1. Mg3B2O6 [Pnnm], -3% biaxial strain in the (010) plane: GGA-PBEsol volume 8.9 Å³/atom; vs measured: unstrained Mg3B2O6 (Pnnm): volume = 9.29 Å³/atom (diffraction)
2. intermetallic Ga4AlBi5 [No. 82], at the lattice parameters of Ga4AlSb5: GGA-PBEsol mean distance to the nearest neighbour 2.649 Å, mean distance from the Bi site to its 4 nearest neighbours 2.652 Å
3. Ge2SiC2 [No. 160]: r²SCAN density of states within about 0.2 eV of the Fermi level 0.229 states/eV per atom
4. lithium niobate-type TiFeO3: SCAN largest spin moment on one atom 3.647 μB; vs measured: TiFeO3 (R-3): ordered moment = 4 μB (for Fe, approximate, neutron diffraction)
5. SrRuO3 [I4/mcm], +1% biaxial strain in the (001) plane, other dimensions held: MACE-MPA-0 (machine-learned potential) energy relative to the unstrained cell 2.594 meV/atom, mean in-plane stress, positive in tension 3.242 GPa
6. tungsten molybdenum chromium nitride W3MoCrN5 [No. 156], +1% uniaxial deformation along [0001]: LAK density of states within about 0.2 eV of the Fermi level 0.471 states/eV per atom, spin polarisation near the Fermi level 19.64 %
7. ZrTiS2Se2, sheet, +2% uniaxial strain along a shortest lattice vector, other dimensions held: r²SCAN (remark: doubtful) electron affinity 5.46 eV
8. zirconium titanium nitride Zr3TiN4 [No. 74]: LDA (remark: doubtful: it includes the strain energy of another functional's geometry) formation energy -2.13 eV/atom
9. ZrHfGe2O8 [No. 89]: HSE06@PBE computed smallest direct gap 5.821 eV
10. scandium indium aluminum selenide ScInAl2Se6 [No. 146]: GW (G0W0@PBE) computed band gap 2.08 eV
11. NaLiLu2O4 [I-4m2]: GGA-PBEsol elastic constant C44 74.93 GPa
12. CuPO2 [P4mm]: SevenNet-l3i5 (machine-learned potential) lowest optical phonon at the zone centre (negative if imaginary) -728.5 cm⁻¹
13. 9R Li [No. 166], uniaxial [0001] strain of +2%, laterally clamped: GGA-PBEsol mean distance to the nearest neighbour 3.037 Å, shortest distance from Li to its first shell of neighbours 3.037 Å, longest distance from Li to its first shell of neighbours 3.105 Å
14. Cd2SeTe [No. 8], -1% (001) biaxial strain: GGA-PBEsol energy relative to the unstrained cell 1.760 meV/atom, mean in-plane stress, positive in tension -0.785 GPa
15. bcc Fe: GGA-PBEsol density of states within about 0.2 eV of the Fermi level 0.942 states/eV per atom, mean Fermi velocity 4.148 10⁵ m/s, spin polarisation near the Fermi level 46.27 %, largest spin moment on one atom 2.158 μB; vs measured: ordered moment = 2.2 μB (bcc, for Fe, 0 K, neutron diffraction)
16. BaSr3F8 [C2/m]: GGA-PBEsol formation energy -3.95 eV/atom
17. rutile MoO2 [P42/mnm], at 5 GPa: optB86b-vdW net magnetic moment 0.64 μB/atom
18. copper cadmium nitride Cu2Cd2N [No. 123], 1.5 GPa: r²SCAN change in volume -2.297 %
19. intermetallic SrTl2 [No. 194]: GGA-PBEsol density 9.009 g/cm³, mean distance to the nearest neighbour 3.154 Å, lattice constant a 5.102 Å, lattice constant c 8.118 Å, mean distance from the Sr site to its 14 nearest neighbours 3.658 Å; vs measured: a = 5.074, c = 8.217 Å (diffraction)
20. intermetallic EuMg2Bi2 [No. 164], +1.6% (0001) biaxial strain: GGA-PBEsol lattice constant a 4.842 Å, lattice constant c 7.547 Å, density 6.703 g/cm³, mean distance to the nearest neighbour 3.027 Å, shortest distance from Bi to its first shell of neighbours 2.950 Å, longest distance from Bi to its first shell of neighbours 3.336 Å; vs measured: unstrained EuMg2Bi2 (P-3m1): a = 4.772, c = 7.837 Å (173 K, diffraction)
21. tantalum tungsten hafnium carbide Ta4WHfC6 [No. 156]: LDA (VWN) density of states within about 0.4 eV of the Fermi level 0.321 states/eV per atom
22. As2TaNbO8 [No. 6]: HSE06@PBE computed smallest direct gap 3.430 eV
23. intermetallic MnFePtNi [No. 47], -3% uniaxial deformation along [100]: GGA-PBE lattice constant a 3.549 Å, lattice constant b 3.843 Å, lattice constant c 3.840 Å, density 11.56 g/cm³, mean distance to the nearest neighbour 2.614 Å, shortest distance from Fe to its first shell of neighbours 2.614 Å
24. hafnium zirconium oxide HfZr3O8 [No. 115]: GGA-PBEsol (remark: doubtful: it includes the strain energy of another functional's geometry) formation energy -3.52 eV/atom